{"formula": "RbBiO2", "sg": "C2/c, No. 15", "xc": "DFT (PBEsol)", "remark": "doubtful: it includes the strain energy of another functional's geometry", "energy of formation [eV per atom]": -1.32}
{"formula": "InGaAl2O6", "sg": "P-3m1", "case": "(10-10) surface, 11.0 Å film", "xc": "PBE+D3(BJ)", "electron affinity [eV]": 4.35}
{"formula": "Co2PdPt3Ni2", "sg": "Amm2", "xc": "rVV10", "density of states within about 0.4 eV of the Fermi level [states/eV per atom]": 1.290, "spin polarisation near the Fermi level [%]": -49.43, "largest spin moment on one atom [μB]": 1.863}
{"formula": "zinc-blende gallium monoarsenide", "sg": "F-43m, No. 216", "case": "Te at the As position (TeAs), 1 in 16", "xc": "DFT (PBEsol)", "lattice constant a [Å]": 5.738, "mean distance from the doped site to its 4 nearest neighbours [Å]": 2.701, "change in volume per atom [%]": 2.580}
{"formula": "MgZnSi2P4", "sg": "P2_1, No. 4", "xc": "SevenNet-l3i5 (machine-learned potential)", "volume [Å³ per atom]": 20.4}
{"formula": "Cs4RbCa2As3", "sg": "I4/mmm, No. 139", "xc": "DFT (PBE)", "density [g/cm³]": 3.839, "mean distance to the nearest neighbour [Å]": 3.495, "lattice constant a [Å]": 5.489, "lattice constant c [Å]": 26.48, "mean distance from Rb to its 11 nearest neighbours [Å]": 3.864, "mean distance from Cs to its 11 nearest neighbours [Å]": 3.850}
{"formula": "BiSbSe2Te", "sg": "R3m, No. 160", "xc": "HSE06 hybrid DFT", "calculated smallest direct gap [eV]": 0.693, "measured": "BiSbSe2Te (alloy, R-3m): band gap = 0.26 eV (5 K, onset of infrared transmittance)"}
{"formula": "(001) C11b tungsten silicide surface", "case": "11.7 Å film", "xc": "DFT (PBE)", "density of states within about 0.2 eV of the Fermi level [states/eV per atom]": 0.516}
{"formula": "(010) GeSiO4 surface", "sg": "P2_1/c, No. 14", "case": "6.6 Å film", "xc": "MACE-MPA-0 (machine-learned potential)", "surface energy [J/m²]": 0.96}
{"formula": "Ga3Al2As5", "sg": "Cm", "xc": "DFT (PBEsol)", "volume [Å³ per atom]": 23.0}
{"formula": "SnGeBi4Te8", "sg": "C2/m", "xc": "PBE0@PBE", "calculated smallest direct gap [eV]": 1.182}
{"formula": "NaAlTe2", "sg": "Amm2, No. 38", "case": "As at the Te position (AsTe) (4-fold site), 1 in 18", "xc": "PBE+D3(BJ)", "substitution energy [eV]": 0.49}
{"formula": "Pt2Se3S", "case": "sheet", "xc": "DFT (PBE)", "highest zone-centre vibration of the computed cell [cm⁻¹]": 309.6}
{"formula": "TiMoSi4", "sg": "F222", "xc": "PET-OMat-S (machine-learned potential)", "volume [Å³ per atom]": 13.8}
{"formula": "MoNi", "case": "(101)-cut slab, about 11 Å thick ({111} on the underlying cubic axes), with Ag for the outermost Ni", "xc": "DFT (PBEsol)", "density of states within about 0.2 eV of the Fermi level [states/eV per atom]": 1.115}
{"formula": "Hf3N4 (trihafnium tetranitride)", "sg": "Fd-3m, No. 227", "xc": "vdW-DF-C09", "mean electron mass [electron masses]": 0.24}
{"formula": "(11-20) MgZnSe2 surface", "sg": "P3m1, No. 156", "case": "4.1 Å film", "xc": "DFT-LDA", "electron affinity [eV]": 3.49}
{"formula": "Ti5C2N3", "sg": "C2/m", "case": "neutral C vacancy, 30-atom cell", "xc": "DFT (PBEsol)", "mean outward shift of the defect site's first shell of neighbours [Å]": 0.103, "largest shift of a host atom [Å]": 0.109}
{"formula": "(100) Al3P2As surface", "sg": "Pmn2_1, No. 31", "case": "3.9 Å film", "xc": "DFT-LDA", "electron affinity [eV]": 3.92}
{"formula": "Al2PAs", "sg": "R3m", "case": "(11-20) surface, 5.9 Å film", "xc": "DFT (PBE)", "ionization potential [eV]": 5.48}
{"formula": "CdSnAs2 (cadmium tin diarsenide)", "sg": "R-3m, No. 166", "xc": "RPBE", "density of states within about 0.2 eV of the Fermi level [states/eV per atom]": 0.545, "mean Fermi velocity [10⁵ m/s]": 7.725}
{"formula": "HfTa2C3", "sg": "P-3m1, No. 164", "case": "neutral Hf-site vacancy (VHf), 24-atom cell", "xc": "TPSS", "density of states within about 0.4 eV of the Fermi level [states/eV per atom]": 0.253}
{"formula": "Hf2TiS6", "sg": "C2/m, No. 12", "case": "atomically thin sheet, 1 layer", "xc": "PBE+D3(BJ)", "electron affinity [eV]": 5.57}
{"formula": "TiW", "sg": "P2_1/m, No. 11", "xc": "DFT (PBEsol)", "shortest distance between two atoms [Å]": 2.679}
{"formula": "Cu2InAlO4", "sg": "C2/m, No. 12", "case": "neutral In-site vacancy (VIn), under -0.5% of biaxial strain in the (001) plane (on the ordered crystal's own axes), 32-atom cell, from the pure elements", "xc": "r2SCAN meta-GGA", "remark": "doubtful: it includes the strain energy of another functional's geometry", "defect formation energy [eV]": 4.55}
{"formula": "HfZrO4 (hafnium zirconate)", "sg": "I4_1/a, No. 88", "case": "(110) face, 3.6 Å film", "xc": "SevenNet-0 (machine-learned potential)", "surface energy [J/m²]": 0.85}
{"formula": "TiPtSe2Te2", "sg": "Cm, No. 8", "case": "atomically thin sheet, 3 layers", "xc": "r2SCAN meta-GGA", "remark": "doubtful", "ionization potential [eV]": 4.79}
{"formula": "RbMgBO3", "sg": "P6_3/mmc, No. 194", "xc": "HSE06@PBE", "calculated widest gap near the Fermi level [eV]": 6.070, "calculated gap between filled and empty levels [eV]": 6.070}
{"formula": "HfZr2N3", "sg": "I4/mmm, No. 139", "xc": "MACE-MPA-0 (machine-learned potential)", "bulk modulus [GPa]": 258}
{"formula": "Pt5Pd2NiSi8", "sg": "Pm, No. 6", "xc": "DFT (PBE)", "density of states within about 0.4 eV of the Fermi level [states/eV per atom]": 0.281}
{"formula": "TiSiO4 (titanium orthosilicate)", "sg": "Cmmm, No. 65", "case": "(010) face, 15.6 Å film", "xc": "DFT (PBE)", "remark": "doubtful: it includes the strain energy of another functional's geometry", "surface energy [J/m²]": 0.92}
{"formula": "L12 Cu3Au", "sg": "Pm-3m", "case": "neutral Cu-on-Au antisite, 32-atom cell", "xc": "DFT (PBE)", "density of states within about 0.4 eV of the Fermi level [states/eV per atom]": 0.311}